DFT results

At the r2SCAN level, Ta2O5 (space group C2/m) shows a volume of 17.5 Å³ per atom. Experiment gives Ta2O5 (Pmmm) a volume of 12.73 Å³/atom (diffraction).
According to r2SCAN, Mo2Mn3Al (space group Cmmm) has a volume of 12.7 Å³ per atom.
According to mBEEF, RbMg3CdP3 (space group Pmm2) has a volume of 24.6 Å³ per atom.
At the CHGNet 0.3.0 (machine-learned potential) level, Ta3VMn4Co8 (space group Pm-3m) (+1.5% biaxial strain in the (111) plane) shows a volume of 12.8 Å³ per atom.